Computed values

PBEsol run on Sr2GeO2Te2 [C2/m], under an applied pressure of 1.5 GPa finished: conduction-band effective mass = 1.53 mₑ
MACE-MPA-0 (machine-learned potential) run on ZnCoC4N4Se4 [I-4] finished: isotropic shear modulus μ (Hill approximation) = 3.92 GPa, Young's modulus E in the Hill approximation = 9.60 GPa, c11 = 17.51 GPa, c12 = -1.04 GPa, c13 = 3.49 GPa, c33 = 7.28 GPa
PBEsol+DMFT run on Al2NiRuCo4 [Cmmm] finished: largest long-lived d-shell local moment in the paramagnetic state = 0.440 Bohr magnetons, max. instantaneous d moment = 1.499 Bohr magnetons, mass enhancement factor = 1.727
r2SCAN+D3(BJ) run on Ti2Br5I [Amm2] finished: heat of formation = -1.56 eV per atom
PBEsol run on TaMn4Al3 [P4/mmm] finished: mean atomic volume = 12.8 Å³/atom
PET-MAD-S 1.6 (machine-learned potential) run on WTi2P2 [P4/mbm] finished: mean atomic volume = 14.0 Å³/atom
HSE06 run on Sn3Cu2AuPd6 [Pmmm], -1.5% (010) biaxial strain finished: mean atomic volume = 15.8 Å³/atom
AM05 run on Cu2Ni2Co [P-3m1] (remark: doubtful: it includes the strain energy of another functional's geometry) finished: heat of formation = 0.02 eV per atom
rVV10 run on C14H24Si2 [C2/m] (remark: doubtful: two programs disagree under rVV10) finished: mean atomic volume = 9.3 Å³/atom [measured: volume 10.27 Å³/atom (173 K, diffraction)]
r2SCAN run on ZnLu2Si2 [Immm] finished: Debye temperature from elastic constants = 346.4 K
r2SCAN run on BiTe [Fm-3m] finished: mean atomic volume = 33.8 Å³/atom [measured: volume 33.85 Å³/atom (diffraction)]
MACE-MPA-0 (machine-learned potential) run on SrZrTeO6 [P312] (remark: without LO-TO splitting) finished: highest phonon wavenumber at q = 0 (without LO–TO splitting) = 654 1/cm
HSE06 run on ZrTa4CrB6 [P2/m] finished: calculated bandgap = 0.00 eV
PBEsol+SOC run on Cs2NaSmCl6 [Fm-3m] finished: net spin moment = 0.50 μB/atom
HSE06 run on Al5PSb4 [R3m], +1.5% (0001) biaxial strain finished: mean atomic volume = 28.1 Å³/atom
LDA run on chalcopyrite GaAgSe2, under +3.38% shear between [001] and [110] finished: optical transition energy (median) = 3.576 eV, energy difference ΔE with respect to the unstrained lattice = 2.149 meV atom⁻¹, stress in shear = 0.865 GPa